{"formula": "Ag (silver)", "case": "(001) face, 12.2 Å film", "xc": "WC", "density of states within about 0.2 eV of the Fermi energy [states/eV per atom]": 0.276}
{"formula": "Mo2Se2TeS", "case": "2D slab", "xc": "optB88-vdW", "VBM depth below vacuum [eV]": 5.01}
{"formula": "FeMoB", "sg": "No. 189", "xc": "PBE", "density of states within about 0.4 eV of the Fermi energy [states/eV per atom]": 0.589, "DOS spin polarization near EF [%]": 13.19, "maximum site-projected spin moment [μB]": 1.161}
{"formula": "Ga2Pt3La", "sg": "No. 191", "xc": "r2SCAN", "density of states within about 0.4 eV of the Fermi energy [states/eV per atom]": 0.356}
{"formula": "Ca2NH", "sg": "P-3m1", "case": "(11-20) surface, 10.4 Å film", "xc": "HSE06@PBE", "computed band gap [eV]": 1.73}
{"formula": "SnSb2Te4", "sg": "No. 166", "case": "2D slab, 1 layer", "xc": "r2SCAN", "computed band gap [eV]": 0.83}
{"formula": "K2NaSb", "sg": "P63mc", "xc": "PET-OMAD-S (machine-learned potential)", "ΔHf [eV/atom]": -0.38}
{"formula": "2H-copper gallium oxide", "sg": "No. 194", "xc": "PBEsol", "ΔHf [eV/atom]": -1.41}
{"formula": "TaHfC2", "sg": "No. 166", "case": "V_Ta^×, 32-atom cell, from the pure elements", "xc": "PBEsol", "defect formation enthalpy ΔHf [eV]": 6.15}
{"formula": "K3SbO4", "sg": "No. 13", "xc": "PBEsol", "computed largest eigenvalue gap in the neighborhood of the Fermi level [eV]": 1.999, "computed energy of the lowest unoccupied state relative to the highest occupied state [eV]": 1.999}
{"formula": "BaGaAu4", "sg": "P6/mmm", "xc": "r2SCAN", "remark": "doubtful: the cell and its end members may not have kept one structure", "mixing energy relative to BaGa5 and BaAu5 in the P6/mmm structure [meV/atom]": -42.44}
{"formula": "α′-InAg3", "sg": "No. 221", "xc": "r2SCAN", "a-axis lattice constant [angstrom]": 4.185, "measured": "a = 4.144 Å (diffraction)"}